Simulation summary

crystal	space group	system	theory	remark	result	expt.
Ni2PrB2C	I4/mmm, no. 139	+2.4% (110) biaxial strain	SevenNet-0 (machine-learned potential)	-	strain energy 12.45 meV/atom; average in-plane stress (σ_xx + σ_yy)/2 (tensile > 0) 7.113 GPa	-
CaSrZr2O6	Pmm2	-	DFT-PBE	doubtful	heat of formation -3.2 eV atom⁻¹	-
Pb2HfTiO6	P4/mmm	-	MACE-MPA-0+D3(BJ) (machine-learned potential)	-	cell volume per atom 13 A^3/atom	-
Ni2PdPtSi4	Pm, no. 6	-3.6% biaxial (010) strain at constant perpendicular cell length	PET-OMat-S (machine-learned potential)	-	strain energy 41.82 meV/atom; average in-plane stress (σ_xx + σ_yy)/2 (tensile > 0) -14.79 GPa	-
Fe4Co3Ni	I4/mmm	-	EAM (force field)	-	C44 122.7 GPa; ν_VRH 0.341; longitudinal wave velocity of the polycrystalline aggregate 5.520 km s⁻¹; v_t (polycrystal) 2.714 km s⁻¹; Θ_D (elastic) 403.1 K	-
SnTa4Se10	R3m, no. 160	-	PBE+D3(BJ)	-	heat of formation -0.6 eV atom⁻¹	-
PtBaSi3	I4mm, no. 107	under uniaxial strain of -1.5% in the [001] direction, other dimensions fixed	DFT-PBEsol	-	mean nearest-neighbour distance 2.609 Å; minimum distance from Si to its nearest neighbors 2.439 Å; longest Si–neighbour distance in the first coordination sphere 2.580 Å	-
Ti2Zr2HfN5	R3m, no. 160	-	DFT-PBEsol	-	density of states within about 0.2 eV of the Fermi energy 0.361 states/eV per atom	-
NaAsTe2	P4/mbm, no. 127	-	DFT (LDA)	doubtful: it includes the strain energy of another functional's geometry	heat of formation -0.1 eV atom⁻¹	-
MgCdCo2O4	Pm	-	PET-OMat-S (machine-learned potential)	not the ground state	K_0 111 GPa	-
SnGe3S2Se2	Pm, no. 6	under uniaxial strain of +1.2% in the [010] direction	rev-vdW-DF2	-	longest Ge–neighbour distance in the first coordination sphere 2.638 Å; mean strain normal to the load axis -0.483 %	-
PtWS2Se2	Imm2, no. 44	-	MACE-MPA-0 (machine-learned potential)	-	heat of formation -0.4 eV atom⁻¹	-
Au2AgGa	P-6m2	-	DFT-PBE	-	cell volume per atom 18 A^3/atom	-
β-cobalt metal	-	-	DFT-PBEsol	-	C12 195.8 GPa; C44 162.9 GPa; maximum site-projected spin moment 1.631 Bohr magnetons; ν_VRH 0.295; longitudinal wave velocity of the polycrystalline aggregate 6.467 km s⁻¹; v_t (polycrystal) 3.488 km s⁻¹	C12 = 160 GPa (298 K), C44 = 92 GPa (298 K), Poisson's ratio = 0.337 (β (fcc), 298 K); Co (P63/mmc): longitudinal speed of sound = 5.827 km/s (298 K), transverse speed of sound = 3000 m/s; Co (cubic close-packed (fcc), nanocrystalline, Fm-3m): ordered moment = 1.8 μB (film, 21.6 nm, for Co, 300 K, SQUID magnetometry)
Ru2Ni	C2/m	-	MACE-MPA-0 (machine-learned potential)	without LO-TO splitting	ω_max(Γ) 210 1/cm	-
Co6Gd6AsP16	I-43m, no. 217	-	PBE+U	-	cell volume per atom 17 A^3/atom	-
L10 MnPd	P4/mmm	+3% shear strain between [100] and [001]	DFT-PBE	-	density of states within about 0.4 eV of the Fermi energy 0.464 states/eV per atom; maximum site-projected spin moment 3.817 Bohr magnetons; strain energy 3.750 meV/atom; shear stress 2.720 GPa	unstrained MnPd (CuAuI type, P4/mmm): ordered moment = 4.4 μB (for Mn, 298 K, neutron diffraction)
SiC (carborundum)	I-4m2, no. 119	+2% (001) biaxial strain	DFT-r2SCAN	doubtful	strain energy 3.294 meV/atom	-
In3Au3Gd	Pmmn, no. 59	-	PBE+U	-	unit-cell edge length a 4.564 Å; lattice constant b 7.525 Å; c 9.495 Å	-
Si2GeSb4	P21/m	-	DFT-PBE	-	average distance from the Sb site to its 3 nearest neighbors 2.710 Å	-
ordered In0.5Sc0.5N	P4/mmm, no. 123	-	HSE03	-	calculated E_g^dir 1.876 eV	-
HfN (hafnium mononitride)	P6_3/mmc, no. 194	starting prototype: NiAs	PET-MAD-S 1.6 (machine-learned potential)	-	heat of formation -1.6 eV atom⁻¹	HfN (cubic, Fm-3m): formation enthalpy = -88.24 kcal/mol
RuSi (ruthenium monosilicide)	Fm-3m, no. 225	-	DFT-PBE	-	average Fermi velocity 3.188 10⁵ m/s; ΔE relative to P213 653.1 meV/atom	-
ordered Ga0.75Al0.25As	P3m1, no. 156	-	GFN1-xTB (tight binding)	-	cell volume per atom 23 A^3/atom	-
Cd8NaCsAs6	Pmmm, no. 47	-	MACE-MPA-0 (machine-learned potential)	without LO-TO splitting	ω_max(Γ) 168 1/cm	-
H12CrP4Cl2I	C2/m, no. 12	-	DFT-PBEsol	-	cell volume per atom 18 A^3/atom	-
ZrNiTl2Te4	I-42m, no. 121	-	revPBE	-	net magnetic moment μ 0.2 μB/atom	-
ordered Sn0.625Ge0.375O	P4mm, no. 99	P4mm-type order, 50% pairs of dissimilar atoms	rVV10	without LO-TO splitting	ω_max(Γ) 505 1/cm	-
Al2GaIn3Sb6	P3m1, no. 156	-1.5% (11-20) biaxial strain	DFT-PBEsol	-	strain energy 4.464 meV/atom; average in-plane stress (σ_xx + σ_yy)/2 (tensile > 0) -1.400 GPa	-
PtCo	Pm-3m, no. 221	-	SCAN	-	cell volume per atom 14 A^3/atom	PtCo (P4/mmm): volume = 13.34 Å³/atom (diffraction)
B2NP	R-3m	-	PET-OMAD-S (machine-learned potential)	-	heat of formation 0.8 eV atom⁻¹	-
ordered W0.75Mo0.25O3	P4, no. 75	-	HSE06@PBE	-	calculated electronic band gap 2.1 eV	-